First-principles data

At the DFT-r2SCAN level, Al4NP3 (space group R3m) shows a V/N of 18 Å^3/atom.
At the DFT-r2SCAN level, beryllium telluride (space group F-43m) (+1.5% biaxial strain in the (111) plane) shows a V/N of 23 Å^3/atom.
According to BLYP, VCuGa2 (space group P4/mmm) has a V/N of 15 Å^3/atom.
According to r2SCAN+rVV10, CdHfN2 (space group P3m1) has a V/N of 14 Å^3/atom.
According to r2SCAN+rVV10, Pb5S2Se2Te (space group R3m) (-1% uniaxial strain along [0001]) has a V/N of 29 Å^3/atom.
According to DFT-r2SCAN, ScAl3N4 (space group Amm2) (-1.6% uniaxial strain along [010]) has a V/N of 11 Å^3/atom.
At the HSE06+D3 level, Swarts reagent (space group Ama2) (at 2 GPa) shows a V/N of 15 Å^3/atom. Measurements on SbF3 (Ama2) at ambient pressure find a volume of 16.76 Å³/atom (diffraction).
At the HSEsol level, LaRh2P2 (space group I4/mmm) shows a V/N of 17 Å^3/atom.
According to TM, InScTe (space group P4/nmm) has a V/N of 29 Å^3/atom.
At the AM05 level, RhAl7 (space group P4/mmm) shows a V/N of 15 Å^3/atom.
At the DFT-r2SCAN level, BaSrNiGa (space group R3m) (at 2 GPa) shows a V/N of 31 Å^3/atom.
According to HSE06+D3, carbon bisulfide (space group Pa-3) has a V/N of 31 Å^3/atom.
According to DFT-PBEsol, AgTlTe (space group Pnma) has a V/N of 27 Å^3/atom. In the lab, it shows a volume of 27.63 Å³/atom (diffraction).
According to WC, CdHgZnTe3 (space group Imm2) has a V/N of 32 Å^3/atom.
According to MACE-MPA-0 (machine-learned potential), HfZr2Ru3 (space group P4/mmm) (-3% uniaxial strain along [001]) has a V/N of 17 Å^3/atom.
At the vdW-DF3-opt2 level, MgAg2Te2 (space group P-3m1) shows a V/N of 25 Å^3/atom.
At the DFT-r2SCAN level, TaTiMn4 (space group F-43m) (remark: doubtful) shows a V/N of 13 Å^3/atom.
According to DFT-PBEsol, Pd2InAl2 (space group C2/m) has a V/N of 17 Å^3/atom.
At the DFT-PBEsol level, BaSrPdGa (space group R3m) (at 2 GPa) shows a V/N of 32 Å^3/atom.
According to vdW-DF3-opt2, wurtzite boron monophosphide (space group P6_3mc) has a V/N of 12 Å^3/atom. As measured, BP (F-43m) has a volume of 11.77 Å³/atom (diffraction).
At the DFT-PBEsol level, alpha-Ti (space group P63/mmc) (-1.2% biaxial strain in the (10-10) plane) shows a V/N of 17 Å^3/atom. Experimentally, unstrained Ti (P63/mmc) has a volume of 17.66 Å³/atom (diffraction).
According to SCAN, diindium trioxide (space group R3m) has a V/N of 13 Å^3/atom. Measurements on In2O3 (R-3c) find a volume of 12.61 Å³/atom (diffraction).
At the DFT-r2SCAN level, gallium orthoniobate (space group F-43m) (+1.5% uniaxial strain along [110]) shows a V/N of 25 Å^3/atom. In experiments on unstrained GaNbO4 (C2), the volume is 12.59 Å³/atom (diffraction).
At the OFR2 level, Al3B2P3As2 (space group R3m) shows a V/N of 18 Å^3/atom.